We ran vdW-DF3-opt2 on Ba2CdH6 (Fm-3m) (remark: without LO-TO splitting) and found that its highest optical phonon frequency at Γ is 1190 cm-1. When cubic MgZrIrTl (F4̄3m) is calculated with PET-OMat-S (machine-learned potential), the cell volume per atom is 18.6 A^3/atom. We ran DFT-r2SCAN on rhombohedral AuLaO₂ (R3̄m) (constrained to the AgLaO₂ lattice) and found that its theoretical minimum direct band gap is 3.229 eV. When monoclinic RbNaAg₂Se₂Te₄ (C2) is calculated with DFT-PBEsol, the cell volume per atom is 30.2 A^3/atom. When tetragonal MgZn₄SSe₄ (I4̄m2) is calculated with PET-OMAD-S+D3(BJ) (machine-learned potential), the Hill-averaged shear modulus GH is 24.02 GPa, the Hill-averaged Young's modulus is 64.21 GPa, the second-order elastic constant C11 is 107.7 GPa, the second-order elastic constant C12 is 33.26 GPa, the second-order elastic constant C13 is 55.09 GPa and the second-order elastic constant C33 is 87.50 GPa. We ran DFT-r2SCAN on cubic NiSi (Fm3̄m) and found that its cell volume per atom is 13.0 A^3/atom. Measurements on NiSi (Pnma) find a volume of 12.10 Å³/atom (diffraction). We ran QSGW on plattnerite (PbO₂) (-2.4% equibiaxial strain in (100)) (remark: doubtful: the step to a band edge, which was taken from another method's bands, may not hold here) and found that its theoretical minimum direct band gap is 1.106 eV. When rhombohedral HgMnSe₂ (R3m) is calculated with DFT-PBEsol (remark: not the ground state), the magnetic moment is 1.25 μB per atom. We ran PET-OMAD-S (machine-learned potential) on tetragonal V₂Cu₃Zn (P4/mmm) (remark: without LO-TO splitting) and found that its highest optical phonon frequency at Γ is 276 cm-1. When monoclinic La₆Al₃Ga₂Ge (C2) is calculated with DFT-HSE06, the D(E) averaged from about 0.4 eV below to about 0.4 eV above EF is 0.708 states/eV per atom and the highest Gamma-point phonon wavenumber of the calculated cell is 273.6 cm-1. We ran r2SCAN+rVV10 on trigonal BaFeSO₆ (P312) (remark: doubtful) and found that its me* is 3.24 m₀. When rhombohedral Zn₇Se₆Te (R3m) is calculated with DFT-r2SCAN, the theoretical band gap is 0.95 eV. We ran DFT-PBEsol on orthorhombic Hf₄N (Cmmm) and found that its cell volume per atom is 18.1 A^3/atom. We ran r2SCAN+rVV10 on orthorhombic BaZnGe (Cmcm) and found that its cell volume per atom is 27.2 A^3/atom. When BaZnGe (P63/mmc) is measured, the volume is 27.68 Å³/atom (diffraction). We ran r2SCAN+rVV10 on trigonal SnPbGe₂Te₆ (P312) (+1% equibiaxial strain in (0001)) and found that its D(E) averaged from about 0.2 eV below to about 0.2 eV above EF is 0.275 states/eV per atom, its strain energy Es is 1.454 meV per atom and its mean in-plane stress σ∥ (positive = tensile) is 0.714 GPa. We ran optB88-vdW on orthorhombic Ba₂PbF₆ (Immm) (+1.6% equibiaxial strain in (010)) (remark: without LO-TO splitting) and found that its highest optical phonon frequency at Γ is 315 cm-1.